Calculated properties

Within vdW-DF3-opt1, BaCaAs₂ in P6̄m2 is found to have an elastic stiffness coefficient c44 of 29.19 GPa, a VRH Poisson's ratio of 0.268, a polycrystalline longitudinal sound velocity of 4.140 km/s, a polycrystalline shear wave velocity of 2.331 km/s and a θD from the mean sound velocity of 246.7 K.

ZnTe in P6₄22 was studied in r²SCAN, where its mean atomic volume equals 26 Å³/atom. As measured, ZnTe (F-43m) has a volume of 28.22 Å³/atom (diffraction).

Within LDA, KGaC₂O₆ in R3̄ (on the lattice of KAlC2O6) is found to have a computed lowest direct bandgap of 4.929 eV.

Within PBEsol+SOC, LaGdCo6B4 in P6/mmm is found to have a density of states within about 0.4 eV of the Fermi energy of 0.609 states/eV per atom, a largest local magnetic moment (spin contribution) of 6.716 μ_B, a maximum absolute local orbital moment of 0.037 μ_B and a formation energy referenced to the P6/mmm phases of GdCo₃B₂ and LaCo₃B₂ of 5.444 meV per atom.

Within LDA, CoIr5 in P4/mmm is found to have a magnetic moment per atom of 0.2 μB per atom.

MoV₂S₄Se₂ in P3̄m1 was studied in vdW-DF2 (remark: doubtful), where its mean atomic volume equals 21 Å³/atom.

MoRh in P4/mmm was studied in RPA@r2SCAN, where its energy relative to the Pmma phase equals 33.70 meV per atom.

SrAgSeCl in P4/nmm was studied in PBEsol, where its CBM effective mass equals 0.22 mₑ.

Cu3Au-type Ni₃In was studied in HSE06, where its computed band-gap energy equals 0.0 eV. Measurements on Ni3In (P63/mmc) find a band gap of 0 eV (a metal, no gap).

RuAl₅ in Pmmm was studied in optPBE-vdW (remark: without LO-TO splitting), where its highest-frequency Γ mode without LO–TO splitting equals 408 1/cm.

Nb₂VCu₂ in Fmmm was studied in HSE06, where its mean atomic volume equals 15 Å³/atom.

Cs₂ZnCl₄ in I4/mmm was studied in PBEsol, where its lowest optical phonon frequency at Γ (imaginary shown as negative) equals 21.38 1/cm, its average ε∞ equals 3.113, its direction-averaged n(0) equals 1.764 and its birefringence (ne − no) equals -0.054. When Cs2ZnCl4 (Pnma) is measured, the refractive index is 1.589 (at 589 nm, least principal value).